Relaxed structures from a DFT study of Gd on Sr's site in SrBi2Ta2O9 (Cmc21)

They can include metastable forms and reference structures, such as a clean host or a free molecule. Learned potentials proposed many of the starting structures, and made any amorphous part.

A periodic cell (Bi16GdO72Sr7Ta16, charge +1), relaxed in r2SCAN:
112
Lattice="0 0 -11.1166 0 11.1055 -5.5583 12.5713 -2.7764 0" pbc="T T T"
O 10.456 8.496 -15.618
O 1.678 8.409 -15.403
O 6.31 8.42 -15.104
O 8.632 4.553 -14.124
O 0.002 6.697 -14.079
O 3.942 7.334 -14.118
Ta 10.475 4.181 -14.02
Ta 2.1 6.96 -14.021
Sr 0.001 9.705 -13.963
Bi 5.025 3.992 -13.533
Bi 7.533 6.771 -13.532
Bi 5.042 9.551 -13.54
O 10.447 2.639 -12.785
O 2.129 5.414 -12.786
O 10.475 8.219 -12.798
O 10.86 5.473 -12.609
O 1.713 8.247 -12.607
O 1.588 2.593 -12.517
O 6.307 2.702 -12.323
O 6.265 5.473 -12.319
O 6.305 8.248 -12.328
O 8.66 0.966 -11.344
O 3.912 3.736 -11.343
O 0.002 4.441 -11.332
O 8.618 6.579 -11.337
O 3.957 9.354 -11.338
O 0.001 9.944 -11.299
Ta 10.487 1.391 -11.238
Ta 2.086 4.167 -11.239
Ta 10.462 6.931 -11.227
Sr 0.001 6.961 -11.193
Ta 2.111 9.709 -11.23
Gd 0.001 1.42 -11.058
Bi 7.544 -1.21 -10.764
Bi 5.033 1.566 -10.768
Bi 7.53 4.348 -10.754
Bi 5.04 7.135 -10.75
O 2.115 0.168 -10.064
O 10.45 8.435 -9.999
O 10.976 0.028 -9.87
O 1.595 2.804 -9.868
O 10.451 2.829 -9.948
O 2.123 5.606 -9.948
O 10.845 5.603 -9.842
O 1.728 8.383 -9.841
O 6.279 0.099 -9.553
O 6.293 2.882 -9.555
O 6.272 5.658 -9.549
O 6.306 8.43 -9.542
O -0.001 1.095 -8.666
O 8.641 -0.975 -8.568
O 3.934 1.797 -8.569
Ta 10.466 -1.375 -8.451
Ta 2.108 1.404 -8.454
O 8.628 4.549 -8.515
O 0.002 6.717 -8.543
O 3.945 7.328 -8.518
Sr 0.002 4.202 -8.411
Ta 10.468 4.182 -8.433
Ta 2.103 6.959 -8.434
Sr 0 9.709 -8.43
Bi 7.532 1.231 -7.98
Bi 5.032 4.006 -7.971
Bi 7.535 6.778 -7.973
Bi 5.036 9.556 -7.973
O 10.387 8.169 -7.264
O 2.096 -0.113 -7.245
O 10.478 2.684 -7.185
O 2.098 5.459 -7.186
O 10.903 -0.077 -7.067
O 1.67 2.697 -7.066
O 10.908 5.495 -7.038
O 1.664 8.269 -7.036
O 6.28 -0.087 -6.773
O 6.284 2.68 -6.774
O 6.271 5.468 -6.769
O 6.301 8.248 -6.77
O 8.637 0.988 -5.777
O 3.935 3.759 -5.782
O 0.001 10.174 -5.76
Ta 10.479 1.367 -5.664
Ta 2.093 4.144 -5.662
O 0.003 4.389 -5.734
O 8.618 6.565 -5.734
Ta 10.452 6.943 -5.685
O 3.954 9.348 -5.741
Ta 2.12 9.721 -5.687
Sr 0.001 1.369 -5.609
Sr 0.001 6.904 -5.639
Bi 7.543 -1.196 -5.196
Bi 5.026 1.572 -5.192
Bi 7.537 4.344 -5.19
Bi 5.038 7.121 -5.191
O 2.125 0.11 -4.447
O 10.464 2.862 -4.42
O 2.115 5.641 -4.421
O 10.88 0.059 -4.254
O 1.696 2.838 -4.251
O 10.898 5.632 -4.287
O 6.275 0.099 -3.988
O 6.291 2.874 -3.993
O 6.265 5.644 -3.99
O 8.65 -0.957 -2.955
O 0.002 1.096 -2.973
O 3.925 1.81 -2.953
Ta 10.478 -1.393 -2.877
Ta 2.094 1.382 -2.878
Sr 0 4.168 -2.857
Bi 7.548 1.221 -2.42
O 2.184 -0.165 -1.712
O 10.987 -0.181 -1.402
O 6.278 -0.079 -1.217

A periodic cell (Bi36GdO162Sr17Ta36, charge +1), relaxed in r2SCAN:
252
Lattice="12.5713 8.3291 0 12.5713 -8.3291 0 0 0 -16.6749" pbc="T T T"
Gd 12.571 -6.926 -16.624
Bi 7.54 -1.211 -16.303
Bi 17.602 -1.211 -16.303
Bi 5.036 1.556 -16.324
Bi 20.106 1.556 -16.324
Bi 7.536 4.333 -16.308
Bi 17.606 4.333 -16.308
O 2.112 0.159 -15.61
O 23.029 0.158 -15.608
O 10.454 -2.73 -15.513
O 14.688 -2.729 -15.514
O 10.462 2.858 -15.526
O 14.68 2.859 -15.527
O 10.981 -5.531 -15.426
O 14.16 -5.531 -15.426
O 10.864 0.045 -15.399
O 14.278 0.045 -15.399
O 10.903 5.64 -15.405
O 14.239 5.64 -15.405
O 6.305 -2.69 -15.106
O 18.837 -2.689 -15.106
O 6.271 0.089 -15.104
O 18.871 0.089 -15.104
O 6.298 2.869 -15.115
O 18.844 2.869 -15.115
O 12.57 -7.237 -14.213
O 12.571 -1.625 -14.091
O 8.621 -1.014 -14.109
O 16.521 -1.015 -14.109
O 3.938 1.79 -14.134
O 21.204 1.791 -14.134
O 12.571 3.924 -14.094
O 8.634 4.562 -14.13
O 16.508 4.562 -14.13
Ta 10.46 -6.929 -14.01
Ta 14.682 -6.928 -14.01
Sr 12.571 -4.128 -13.973
Ta 10.468 -1.374 -14.005
Ta 14.674 -1.374 -14.005
Sr 12.571 1.394 -13.99
Ta 10.477 4.18 -14.016
Ta 14.665 4.181 -14.016
Sr 12.571 6.932 -13.972
Bi 7.532 -4.329 -13.53
Bi 17.61 -4.329 -13.529
Bi 5.035 -1.562 -13.529
Bi 20.106 -1.562 -13.529
Bi 7.54 1.214 -13.524
Bi 17.602 1.214 -13.524
O 2.1 -0.096 -12.782
O 23.04 -0.095 -12.781
O 10.462 -2.862 -12.742
O 14.68 -2.863 -12.743
O 10.458 2.701 -12.747
O 14.684 2.7 -12.748
O 10.902 -5.62 -12.637
O 14.24 -5.621 -12.636
O 10.871 -0.059 -12.62
O 14.272 -0.06 -12.62
O 10.875 5.493 -12.619
O 14.266 5.492 -12.619
O 6.299 -2.868 -12.328
O 18.843 -2.868 -12.328
O 6.271 -0.09 -12.327
O 18.871 -0.09 -12.327
O 6.302 2.686 -12.333
O 18.84 2.686 -12.333
O 8.633 -4.564 -11.348
O 16.509 -4.564 -11.349
O 12.571 -3.923 -11.304
O 3.946 -1.764 -11.341
O 21.196 -1.765 -11.341
O 8.623 1.007 -11.335
O 16.519 1.007 -11.335
O 12.571 1.627 -11.309
O 12.571 7.186 -11.308
Sr 12.571 -6.954 -11.184
Ta 10.474 -4.176 -11.228
Ta 14.667 -4.176 -11.228
Sr 12.571 -1.395 -11.203
Ta 10.47 1.378 -11.23
Ta 14.672 1.378 -11.23
Sr 12.571 4.15 -11.207
Ta 10.471 6.923 -11.23
Ta 14.671 6.923 -11.23
Bi 7.541 -1.209 -10.742
Bi 17.601 -1.209 -10.742
Bi 5.033 1.564 -10.744
Bi 20.108 1.564 -10.744
Bi 7.541 4.341 -10.741
Bi 17.601 4.341 -10.741
O 10.452 -2.704 -9.962
O 14.691 -2.703 -9.963
O 2.116 0.09 -9.984
O 23.026 0.089 -9.983
O 10.457 2.855 -9.962
O 14.685 2.856 -9.963
O 10.875 -5.502 -9.843
O 14.267 -5.502 -9.842
O 10.87 0.052 -9.841
O 14.273 0.053 -9.841
O 10.87 5.608 -9.843
O 14.272 5.609 -9.842
O 6.301 -2.683 -9.548
O 18.841 -2.683 -9.548
O 6.272 0.095 -9.546
O 18.87 0.094 -9.545
O 6.3 2.872 -9.548
O 18.842 2.873 -9.549
O 3.949 1.773 -8.554
O 21.193 1.773 -8.554
O 8.624 4.549 -8.552
O 16.518 4.549 -8.551
O 12.571 -7.189 -8.527
Ta 10.468 -6.931 -8.453
Ta 14.674 -6.931 -8.453
O 12.571 -1.634 -8.527
O 8.623 -1.006 -8.549
O 16.52 -1.006 -8.548
O 12.571 3.921 -8.528
Sr 12.571 -4.158 -8.425
Ta 10.47 -1.376 -8.447
Ta 14.672 -1.376 -8.447
Sr 12.571 1.395 -8.428
Ta 10.47 4.175 -8.448
Ta 14.671 4.175 -8.448
Sr 12.571 6.947 -8.428
Bi 7.54 -4.34 -7.963
Bi 17.601 -4.34 -7.962
Bi 5.029 -1.565 -7.964
Bi 20.112 -1.565 -7.964
Bi 7.541 1.211 -7.962
Bi 17.601 1.21 -7.961
O 10.458 -2.863 -7.182
O 14.684 -2.864 -7.183
O 2.118 -0.096 -7.202
O 23.024 -0.095 -7.2
O 10.456 2.694 -7.179
O 14.686 2.693 -7.18
O 10.87 -5.619 -7.054
O 14.272 -5.62 -7.053
O 10.873 -0.057 -7.057
O 14.27 -0.058 -7.057
O 10.875 5.494 -7.059
O 14.267 5.493 -7.059
O 6.298 -2.872 -6.766
O 18.844 -2.872 -6.765
O 6.268 -0.092 -6.765
O 18.874 -0.092 -6.765
O 6.298 2.682 -6.765
O 18.843 2.682 -6.765
O 8.625 -4.558 -5.766
O 16.517 -4.558 -5.766
O 3.948 -1.778 -5.772
O 21.194 -1.778 -5.772
O 8.624 1.001 -5.765
O 16.518 1.001 -5.765
Ta 10.473 -4.183 -5.668
Ta 14.669 -4.183 -5.668
O 12.571 -3.932 -5.745
Sr 12.571 -1.404 -5.651
Ta 10.471 1.376 -5.667
Ta 14.671 1.376 -5.667
O 12.571 1.628 -5.736
Ta 10.47 6.929 -5.675
Ta 14.672 6.929 -5.675
O 12.571 7.182 -5.744
Sr 12.571 -6.954 -5.646
Sr 12.571 4.155 -5.646
Bi 7.538 -1.209 -5.186
Bi 17.603 -1.209 -5.186
Bi 5.027 1.571 -5.185
Bi 20.114 1.571 -5.186
Bi 7.545 4.345 -5.187
Bi 17.596 4.345 -5.187
O 10.457 -2.694 -4.412
O 14.685 -2.693 -4.413
O 2.123 0.099 -4.429
O 23.019 0.097 -4.427
O 10.454 2.855 -4.394
O 14.688 2.856 -4.395
O 10.88 -5.487 -4.25
O 10.873 0.047 -4.275
O 14.27 0.047 -4.274
O 10.87 5.61 -4.277
O 14.273 5.61 -4.276
O 14.262 -5.486 -4.25
O 6.296 -2.683 -3.988
O 18.846 -2.683 -3.989
O 6.268 0.093 -3.983
O 18.874 0.093 -3.983
O 6.3 2.872 -3.988
O 18.842 2.872 -3.988
O 12.571 -7.23 -2.974
O 12.571 -1.64 -2.954
O 8.622 -1.012 -2.986
O 16.52 -1.013 -2.986
O 3.926 1.809 -2.967
O 21.216 1.809 -2.968
O 12.571 3.919 -2.968
O 8.632 4.56 -2.973
O 16.51 4.56 -2.973
Sr 12.571 -4.162 -2.865
Ta 10.469 -1.382 -2.9
Ta 14.673 -1.381 -2.9
Ta 2.09 1.382 -2.889
Sr 12.571 1.392 -2.866
Ta 23.052 1.381 -2.889
Ta 10.476 4.18 -2.888
Ta 14.665 4.18 -2.888
Sr 12.571 6.944 -2.873
Bi 7.539 -4.335 -2.419
Bi 17.603 -4.335 -2.418
Bi 5.038 -1.558 -2.41
Bi 20.104 -1.558 -2.411
Bi 7.545 1.216 -2.41
Bi 17.597 1.216 -2.409
O 10.45 -2.916 -1.657
O 14.692 -2.917 -1.659
O 2.174 -0.146 -1.693
O 22.968 -0.144 -1.691
O 10.462 2.69 -1.624
O 14.68 2.689 -1.625
O 10.862 -0.078 -1.493
O 14.28 -0.079 -1.492
O 10.911 5.498 -1.48
O 14.231 5.497 -1.48
O 10.989 -5.733 -1.406
O 14.152 -5.734 -1.405
O 6.304 -2.863 -1.205
O 18.838 -2.863 -1.205
O 6.274 -0.085 -1.21
O 18.868 -0.085 -1.21
O 6.302 2.688 -1.217
O 18.84 2.689 -1.217
O 8.655 -4.599 -0.229
O 16.486 -4.6 -0.23
O 12.571 -3.897 -0.211
O 3.957 -1.76 -0.188
O 21.185 -1.76 -0.188
O 8.618 1.007 -0.212
O 16.524 1.007 -0.212
O 12.571 1.609 -0.187
O 12.571 7.406 -0.204
Ta 10.486 -4.177 -0.124
Ta 14.655 -4.176 -0.124
Ta 2.12 -1.391 -0.129
Sr 12.571 -1.383 -0.085
Ta 23.021 -1.391 -0.128
Ta 10.466 1.371 -0.116
Ta 14.676 1.372 -0.116
Sr 12.571 4.122 -0.086

A periodic cell (Bi16GdO72Sr7Ta16, net moment 1 μB), relaxed in HSE06 with forces of up to 0.10 eV/Å left:
112
Lattice="0 0 -11.1166 0 11.1055 -5.5583 12.5713 -2.7764 0" pbc="T T T"
O 10.493 8.432 -15.559
O 1.657 8.394 -15.429
O 6.27 8.467 -15.116
O 8.653 4.554 -14.146
O 0.009 6.692 -14.095
O 3.904 7.333 -14.148
Ta 10.496 4.176 -14.046
Sr 12.547 6.936 -13.993
Ta 2.071 6.953 -14.032
Bi 5.037 3.967 -13.474
Bi 7.552 6.746 -13.458
Bi 5.043 9.526 -13.476
O 2.11 5.44 -12.776
O 10.481 2.704 -12.729
O 10.507 8.276 -12.743
O 1.581 2.627 -12.565
O 10.889 5.497 -12.634
O 1.689 8.259 -12.636
O 6.271 2.641 -12.338
O 6.312 5.415 -12.33
O 6.259 8.184 -12.341
O 8.679 0.959 -11.37
O 3.883 3.734 -11.367
O 8.642 6.573 -11.359
O 3.918 9.342 -11.366
Ta 10.506 1.382 -11.264
Ta 2.063 4.165 -11.251
O 0.011 4.439 -11.329
Ta 10.487 6.916 -11.256
O 0.012 9.951 -11.311
Sr 12.542 4.17 -11.221
Ta 2.08 9.701 -11.242
Gd 12.54 -1.378 -11.116
Bi 7.555 -1.195 -10.699
Bi 5.042 1.58 -10.709
Bi 7.547 4.361 -10.687
Bi 5.043 7.144 -10.688
O 2.106 0.126 -10.041
O 2.114 5.591 -9.951
O 10.484 8.388 -9.952
O 10.985 0.012 -9.888
O 1.59 2.786 -9.901
O 10.48 2.795 -9.925
O 10.87 5.595 -9.858
O 1.703 8.371 -9.867
O 6.32 0.144 -9.568
O 6.257 2.928 -9.569
O 6.312 5.699 -9.56
O 6.266 8.478 -9.558
O 0.011 1.098 -8.662
O 8.66 -0.981 -8.587
O 3.902 1.792 -8.595
O 0.011 6.705 -8.556
O 3.909 7.328 -8.554
Ta 10.485 -1.38 -8.473
Ta 2.083 1.396 -8.464
Ta 10.488 4.173 -8.47
O 8.648 4.544 -8.548
Sr 12.548 6.936 -8.454
Ta 2.076 6.951 -8.451
Sr 12.55 1.418 -8.439
Bi 7.548 1.201 -7.913
Bi 5.035 3.98 -7.908
Bi 7.549 6.744 -7.91
Bi 5.045 9.527 -7.914
O 2.085 -0.092 -7.233
O 2.088 5.475 -7.187
O 10.441 8.258 -7.185
O 10.923 -0.061 -7.091
O 1.658 2.707 -7.095
O 10.506 2.73 -7.147
O 10.926 5.517 -7.066
O 1.653 8.279 -7.067
O 6.324 -0.147 -6.788
O 6.244 2.62 -6.789
O 6.309 5.413 -6.782
O 6.268 8.19 -6.783
O 8.656 0.985 -5.799
O 3.901 3.756 -5.806
O 0.012 4.395 -5.755
O 8.64 6.551 -5.773
O 3.922 9.334 -5.778
O 0.011 10.149 -5.773
Ta 10.498 1.367 -5.695
Ta 2.065 4.145 -5.677
Sr 12.542 4.126 -5.669
Ta 10.474 6.925 -5.712
Ta 2.096 9.71 -5.696
Sr 12.545 -1.412 -5.645
Bi 7.563 -1.176 -5.13
Bi 5.029 1.59 -5.131
Bi 7.557 4.362 -5.119
Bi 5.044 7.131 -5.127
O 2.111 0.084 -4.435
O 10.494 2.82 -4.383
O 2.099 5.62 -4.418
O 10.904 0.047 -4.28
O 1.672 2.825 -4.286
O 10.914 5.619 -4.305
O 6.315 0.145 -4.005
O 6.256 2.921 -4.006
O 6.306 5.686 -3.999
O 8.666 -0.96 -2.994
O 0.011 1.093 -2.972
O 3.896 1.811 -2.993
Ta 10.498 -1.392 -2.919
Ta 2.07 1.379 -2.899
Sr 12.548 1.393 -2.887
Bi 7.565 1.188 -2.359
O 2.152 -0.12 -1.682
O 11.008 -0.131 -1.449
O 6.317 -0.135 -1.231

A periodic cell (Bi16GdO72Sr7Ta16, charge +1), relaxed in DD-RSH-CAM:
112
Lattice="0 0 -11.1166 0 11.1055 -5.5583 12.5713 -2.7764 0" pbc="T T T"
O 10.506 8.44 -15.587
O 1.651 8.388 -15.442
O 6.232 8.515 -15.114
O 8.691 4.548 -14.162
O 3.882 7.329 -14.159
O 0.001 6.705 -14.107
Ta 10.515 4.181 -14.028
Ta 2.06 6.959 -14.028
Sr 0.001 9.713 -13.99
Bi 5.029 3.961 -13.415
Bi 7.535 6.745 -13.408
Bi 5.037 9.523 -13.419
O 10.502 2.688 -12.759
O 2.073 5.463 -12.759
O 10.531 8.26 -12.775
O 10.891 5.493 -12.653
O 1.681 8.269 -12.652
O 1.577 2.637 -12.583
O 6.232 2.602 -12.338
O 6.349 5.372 -12.329
O 6.22 8.147 -12.339
O 8.714 0.971 -11.384
O 3.859 3.744 -11.381
O 8.679 6.583 -11.375
O 3.895 9.354 -11.377
O 0.002 4.429 -11.349
O 0.001 9.935 -11.324
Ta 10.523 1.396 -11.247
Ta 2.051 4.173 -11.248
Ta 10.505 6.927 -11.237
Sr 0 6.951 -11.221
Ta 2.069 9.704 -11.238
Gd 0.001 1.401 -11.109
Bi 5.033 1.596 -10.653
Bi 7.545 -1.182 -10.645
Bi 7.533 4.375 -10.637
Bi 5.036 7.161 -10.633
O 2.064 0.113 -10.031
O 10.503 8.393 -9.981
O 10.987 0.01 -9.911
O 1.586 2.787 -9.909
O 10.504 2.798 -9.939
O 2.07 5.575 -9.94
O 10.877 5.587 -9.882
O 1.696 8.364 -9.882
O 6.358 0.195 -9.568
O 6.217 2.976 -9.57
O 6.351 5.754 -9.56
O 6.225 8.529 -9.556
O 0 1.107 -8.674
O 8.698 -0.987 -8.604
O 3.877 1.786 -8.606
O 8.687 4.542 -8.566
O 0.002 6.721 -8.571
O 3.885 7.322 -8.568
Ta 10.506 -1.376 -8.456
Ta 2.07 1.401 -8.457
Sr 0.001 9.717 -8.454
Sr 0.001 4.204 -8.439
Ta 10.508 4.18 -8.447
Ta 2.062 6.957 -8.447
Bi 7.535 1.198 -7.863
Bi 5.026 3.973 -7.855
Bi 7.534 6.746 -7.857
Bi 5.037 9.526 -7.858
O 2.043 -0.071 -7.219
O 10.532 2.723 -7.172
O 2.045 5.499 -7.173
O 10.46 8.229 -7.227
O 10.926 -0.057 -7.109
O 1.648 2.718 -7.109
O 10.927 5.513 -7.083
O 1.645 8.289 -7.082
O 6.362 -0.188 -6.787
O 6.205 2.583 -6.788
O 6.343 5.372 -6.784
O 6.228 8.155 -6.782
O 8.695 0.994 -5.818
O 3.877 3.767 -5.821
O 0.003 4.384 -5.766
O 8.675 6.562 -5.789
O 3.898 9.345 -5.792
O 0 10.13 -5.784
Ta 10.518 1.372 -5.674
Ta 2.053 4.149 -5.673
Sr 0 6.902 -5.668
Ta 10.492 6.935 -5.693
Ta 2.081 9.712 -5.693
Sr 0.002 1.364 -5.64
Bi 7.545 -1.164 -5.081
Bi 5.02 1.606 -5.077
Bi 7.54 4.374 -5.07
Bi 5.037 7.147 -5.069
O 2.071 0.065 -4.425
O 10.518 2.826 -4.404
O 2.058 5.603 -4.404
O 10.909 0.043 -4.304
O 1.666 2.82 -4.302
O 10.923 5.611 -4.327
O 6.352 0.2 -4.005
O 6.216 2.969 -4.005
O 6.342 5.736 -3.998
O 8.701 -0.962 -3.011
O 0.001 1.105 -2.997
O 3.874 1.809 -3.008
Ta 10.514 -1.391 -2.897
Ta 2.059 1.385 -2.897
Sr 0.001 4.178 -2.886
Bi 7.554 1.187 -2.305
O 2.11 -0.102 -1.671
O 10.997 -0.138 -1.467
O 6.351 -0.175 -1.229

A periodic cell (Bi16GdO72Sr7Ta16, net moment 1 μB), relaxed in DD-RSH-CAM:
112
Lattice="0 0 -11.1166 0 11.1055 -5.5583 12.5713 -2.7764 0" pbc="T T T"
O 10.526 8.413 -15.55
O 1.648 8.381 -15.45
O 6.232 8.513 -15.122
O 8.682 4.553 -14.164
O 3.878 7.328 -14.168
Ta 10.517 4.175 -14.051
O 0.008 6.704 -14.107
Sr 12.55 6.94 -14.008
Ta 2.053 6.953 -14.038
Bi 5.032 3.956 -13.419
Bi 7.551 6.736 -13.401
Bi 5.038 9.515 -13.421
O 2.076 5.467 -12.759
O 10.512 2.721 -12.723
O 10.898 5.507 -12.654
O 1.678 8.274 -12.66
O 10.54 8.292 -12.736
O 1.575 2.646 -12.594
O 6.231 2.593 -12.344
O 6.354 5.366 -12.335
O 6.22 8.137 -12.346
O 8.705 0.962 -11.388
O 3.859 3.739 -11.387
O 8.671 6.573 -11.377
O 3.891 9.345 -11.386
Ta 10.526 1.385 -11.269
Ta 2.047 4.164 -11.258
O 0.009 4.425 -11.34
Ta 10.51 6.917 -11.26
O 0.011 9.937 -11.321
Sr 12.546 4.165 -11.236
Ta 2.062 9.699 -11.248
Gd 12.545 -1.381 -11.137
Bi 5.034 1.592 -10.654
Bi 7.554 -1.183 -10.641
Bi 7.546 4.372 -10.63
Bi 5.035 7.155 -10.633
O 2.073 0.098 -10.023
O 10.99 0.001 -9.91
O 1.583 2.773 -9.925
O 10.513 2.782 -9.922
O 2.079 5.569 -9.94
O 10.88 5.586 -9.877
O 1.691 8.358 -9.889
O 10.514 8.372 -9.944
O 6.361 0.191 -9.573
O 6.218 2.973 -9.574
O 6.354 5.747 -9.565
O 6.227 8.525 -9.564
O 0.009 1.111 -8.674
O 8.69 -0.984 -8.606
O 3.875 1.788 -8.614
O 8.677 4.543 -8.57
O 0.01 6.717 -8.568
O 3.883 7.322 -8.576
Ta 10.507 -1.381 -8.476
Ta 2.064 1.395 -8.47
Sr 12.553 1.42 -8.455
Ta 10.51 4.172 -8.475
Sr 12.551 6.941 -8.469
Ta 2.058 6.95 -8.459
Bi 7.547 1.189 -7.856
Bi 5.029 3.968 -7.855
Bi 7.546 6.734 -7.853
Bi 5.038 9.516 -7.859
O 2.051 -0.066 -7.215
O 2.054 5.499 -7.173
O 10.481 8.279 -7.173
O 10.93 -0.052 -7.113
O 1.649 2.721 -7.119
O 10.538 2.744 -7.143
O 10.932 5.526 -7.086
O 1.645 8.293 -7.092
O 6.365 -0.196 -6.793
O 6.207 2.574 -6.793
O 6.348 5.366 -6.788
O 6.231 8.146 -6.789
O 8.685 0.985 -5.82
O 3.875 3.76 -5.826
O 0.011 4.383 -5.768
O 8.669 6.551 -5.795
O 3.894 9.337 -5.802
O 0.01 10.126 -5.783
Sr 12.548 -1.416 -5.658
Ta 10.52 1.368 -5.7
Ta 2.048 4.145 -5.684
Sr 12.547 4.124 -5.683
Ta 10.498 6.924 -5.715
Ta 2.076 9.707 -5.701
Bi 7.561 -1.166 -5.073
Bi 5.023 1.601 -5.076
Bi 7.554 4.374 -5.064
Bi 5.037 7.143 -5.074
O 2.078 0.059 -4.419
O 10.526 2.805 -4.378
O 2.065 5.596 -4.405
O 10.911 0.036 -4.302
O 1.662 2.812 -4.311
O 10.922 5.608 -4.324
O 6.358 0.195 -4.011
O 6.219 2.968 -4.011
O 6.346 5.734 -4.003
O 8.692 -0.963 -3.015
O 0.009 1.107 -2.986
O 3.872 1.806 -3.017
Ta 10.519 -1.392 -2.925
Ta 2.054 1.381 -2.908
Sr 12.551 1.397 -2.901
Bi 7.562 1.177 -2.302
O 2.111 -0.087 -1.659
O 11.011 -0.117 -1.474
O 6.357 -0.183 -1.235

A periodic cell (Bi16GdO72Sr7Ta16, charge +1), relaxed in HSE06 with forces of up to 0.15 eV/Å left:
112
Lattice="0 0 -11.1166 0 11.1055 -5.5583 12.5713 -2.7764 0" pbc="T T T"
O 10.468 8.477 -15.609
O 1.66 8.399 -15.425
O 6.289 8.449 -15.093
O 8.66 4.564 -14.138
O 0.002 6.696 -14.092
O 3.914 7.343 -14.134
Ta 10.492 4.183 -14.028
Ta 2.083 6.958 -14.028
Sr 0.001 9.71 -13.979
Bi 5.031 3.973 -13.487
Bi 7.532 6.758 -13.484
Bi 5.043 9.535 -13.491
O 10.463 2.658 -12.777
O 2.113 5.431 -12.777
O 10.489 8.237 -12.793
O 10.877 5.482 -12.631
O 1.696 8.258 -12.632
O 1.567 2.602 -12.54
O 6.292 2.669 -12.314
O 6.285 5.441 -12.309
O 6.283 8.215 -12.317
O 8.688 0.952 -11.363
O 3.884 3.721 -11.361
O 8.645 6.568 -11.354
O 3.929 9.344 -11.354
O 0.002 4.44 -11.34
O 0.001 9.945 -11.312
Ta 10.505 1.39 -11.246
Ta 2.069 4.166 -11.247
Ta 10.478 6.929 -11.237
Sr 0.001 6.956 -11.209
Ta 2.094 9.705 -11.238
Gd 0.001 1.412 -11.062
Bi 7.538 -1.196 -10.718
Bi 5.04 1.581 -10.723
Bi 7.527 4.363 -10.707
Bi 5.042 7.149 -10.703
O 2.102 0.146 -10.051
O 10.463 8.418 -9.998
O 10.995 0.015 -9.892
O 1.578 2.79 -9.891
O 10.465 2.813 -9.946
O 2.109 5.589 -9.947
O 10.86 5.595 -9.863
O 1.712 8.371 -9.865
O 6.298 0.13 -9.543
O 6.276 2.911 -9.545
O 6.291 5.689 -9.539
O 6.287 8.463 -9.534
O 0 1.096 -8.673
O 8.667 -0.965 -8.585
O 3.907 1.805 -8.586
O 0.002 6.715 -8.556
Ta 10.482 -1.373 -8.458
Ta 2.091 1.403 -8.459
O 8.655 4.558 -8.535
O 3.917 7.338 -8.539
Sr 0.001 4.207 -8.425
Ta 10.485 4.183 -8.443
Ta 2.086 6.959 -8.444
Sr 0 9.714 -8.446
Bi 7.531 1.216 -7.933
Bi 5.033 3.991 -7.924
Bi 7.532 6.763 -7.928
Bi 5.04 9.539 -7.927
O 10.407 8.193 -7.254
O 2.083 -0.096 -7.237
O 10.491 2.701 -7.183
O 2.086 5.478 -7.182
O 10.918 -0.067 -7.087
O 1.656 2.708 -7.09
O 10.922 5.505 -7.06
O 1.65 8.28 -7.061
O 6.299 -0.118 -6.764
O 6.264 2.648 -6.765
O 6.29 5.437 -6.76
O 6.283 8.217 -6.76
O 8.664 0.98 -5.795
O 3.908 3.75 -5.8
O 8.645 6.554 -5.756
O 3.929 9.337 -5.76
O 0.001 10.181 -5.77
Ta 10.495 1.37 -5.672
Ta 2.077 4.147 -5.671
O 0.003 4.391 -5.748
Sr 0.001 6.901 -5.657
Ta 10.468 6.943 -5.693
Ta 2.103 9.719 -5.694
Sr 0.002 1.367 -5.625
Bi 7.543 -1.177 -5.15
Bi 5.025 1.591 -5.145
Bi 7.537 4.36 -5.141
Bi 5.038 7.133 -5.144
O 2.111 0.089 -4.442
O 10.476 2.849 -4.415
O 2.101 5.624 -4.415
O 10.895 0.053 -4.277
O 1.68 2.829 -4.276
O 10.915 5.625 -4.307
O 6.291 0.132 -3.981
O 6.274 2.904 -3.985
O 6.284 5.674 -3.979
O 8.676 -0.945 -2.977
O 0.001 1.093 -2.983
O 3.899 1.821 -2.974
Ta 10.495 -1.393 -2.89
Ta 2.077 1.382 -2.89
Sr 0.001 4.172 -2.875
Bi 7.547 1.203 -2.376
O 2.163 -0.141 -1.699
O 11.007 -0.173 -1.423
O 6.294 -0.109 -1.208
